Computed values

Crystal, Space group, System, Functional, Remark, Result, expt.
MoSSe, P63mc, -, PBE+D3(BJ), -, calculated widest gap near the Fermi level 0.692 eV; calculated gap between filled and empty levels 0.692 eV, "MoSSe (Janus 1H monolayer, P3m1): optical gap 1.75 eV (monolayer, 77 K, photoluminescence)"
Sn2ZnCdO6, R3, "Al substitutional on Cd, 1 of 4 replaced", PET-OMat-S (machine-learned potential), -, substitution energy -2.94 eV, -
MoTiN2, P-6m2, "neutral Mo vacancy, 36-atom supercell, elemental reference states", vdW-DF-cx, doubtful: it includes the strain energy of another functional's geometry, formation energy 3.11 eV, -
TeS3, Im-3m, "Se substitutional on Te, 1 of 8 replaced", DFT-PBE, -, substitution energy -0.02 eV, -
TaS, P-6m2, "(11-20) surface, 4.9 Å film", DFT-PBE, -, work function 3.68 eV, -
Sc2LiNaF8, P2/m, -, DFT-PBE, doubtful: the cell and its end members may not have kept one structure, energy of mixing from NaScF4 and LiScF4 in the R-3m structure 1.151 meV/atom, -
AlSb, -, "(110) film, ≈9-Å-thick layer", DFT-r2SCAN, -, ionization potential 5.12 eV, -
ordered GaAs0.4Sb0.6(100) surface, Imm2, 4.2 Å thick film, DFT-PBEsol, -, calculated smallest direct gap 1.264 eV, -
AlIrCu, Pmmm, "neutral Al vacancy, 24-atom supercell, elemental reference states", DFT-PBEsol, -, formation energy 3.54 eV, -
MoW2Si6, C222, -, vdW-DF, doubtful: it includes the strain energy of another functional's geometry, formation energy -0.07 eV/atom, -
Li4Zn4As3P, P-43m, -, DFT-PBE, -, electron effective mass 0.06 m_e, -
NbTaTiC3(110) surface, I4mm, 6.7 Å thick film, DFT (LDA), -, work function 3.75 eV, -
MoO2Br2, -, "Cl substitutional on O (site 2 of 2) in a sheet, Cl doping level: 12.5%", DFT-PBE, "doubtful: the moment doesn't fit the electron count, so bands are partly filled on this k-mesh", net spin moment of the cell 0.778 μB; largest spin moment on one atom 0.314 μB, -
Au, -, "(111) film, thickness ≈ 12 Å, Pd substituted for the outermost Au", LDA+SOC, -, density of states within about 0.2 eV of the Fermi level 0.601 states/eV per atom, -
InP, -, -, PBE+D3(BJ), -, calculated smallest direct gap 0.560 eV, band gap 1.35 eV (300 K)
AlN(10-10) surface, -, 8.1 Å thick film, HSEsol, -, ionization potential 6.52 eV, "AlN (P63mc): ionisation energy 9.5 eV (air-exposed epitaxial film, unchanged after sputter and anneal, synchrotron ARUPS)"
trirutile-type Ta2MgO6(001) surface, -, 4.6 Å thick film, DFT-PBEsol, -, mean distance to the nearest neighbour 1.873 Å; distance between the film's outermost nuclei 4.078 Å; shortest distance between two atoms 1.821 Å, -
SnBaS2, P2_1/c, -, DFT-PBE, -, lattice constant a 6.174 Å; lattice constant b 12.47 Å; lattice constant c 6.322 Å, "a = 6.092, b = 12.162, c = 6.246 Å (monoclinic, P21/c setting, powder XRD, on the paper's own axes)"
cubic AlP, -, "neutral P-on-Al antisite, 54-atom simulation cell, P-rich chemical potentials", revTPSS, doubtful: it includes the strain energy of another functional's geometry, formation energy 1.95 eV, -
OsMg2H6(111) surface, Fm-3m, 7.6 Å thick film, HSE06@PBE, -, calculated smallest direct gap 4.454 eV, -
LiNaSiH6(110) surface, F-43m, 7.5 Å thick film, MACE-MPA-0 (machine-learned potential), -, surface energy 0.38 J/m2, -
ordered Ga0.75Al0.25N, P3m1, "Se substitutional on N (site 1 of 4), 1 of 16 replaced", MACE-MPA-0 (machine-learned potential), -, substitution energy 2.68 eV, -
ordered CaSn0.5Ge0.5, Amm2, -, PET-OMat-S (machine-learned potential), without LO-TO splitting, highest zone-center phonon 192 cm-1, -
InCuS2(11-20) surface, P3m1, 7.9 Å thick film, DFT-PBE, -, mean distance to the nearest neighbour 2.338 Å; distance between the film's outermost nuclei 6.442 Å; shortest distance between two atoms 2.246 Å, -
ordered Sb2Se1.5Te1.5, P-1, -, PET-OMAD-S (machine-learned potential), -, volume 28.9 Å³/atom, -
zinc-blende ZnS, F-43m, "(110) surface, 15.1 Å film", DFT-PBE, doubtful: it includes the strain energy of another functional's geometry, surface energy 0.40 J/m2, -
Hf2ZrS6, P-31m, -, PBE+D3(BJ), -, lattice constant a 6.252 Å; lattice constant c 5.742 Å; density 5.471 g/cm³; mean distance to the nearest neighbour 2.538 Å; mean spacing of the layers 5.742 Å, -
AlBAs2, R3m, "(11-20) surface, 9.3 Å film", revPBE+D3(BJ), -, electron affinity 4.39 eV, -
ordered Na0.5Li0.5Cl, P4/mmm, -, r2SCANh, -, calculated band gap 6.91 eV, -
ZrHf2Se2S4, -, sheet, DFT-r2SCAN, doubtful: it includes the strain energy of another functional's geometry, energy of mixing from Hf2ZrSe6 and Hf2ZrS6 as such sheets 0.186 meV/atom, -
HfGeO4, P2/c, "(001) surface, 7.4 Å film", DFT-PBEsol, -, surface energy 1.19 J/m2, -
InSc2Y9N12, C2/m, -, DFT (LDA), -, calculated band gap 0.41 eV, -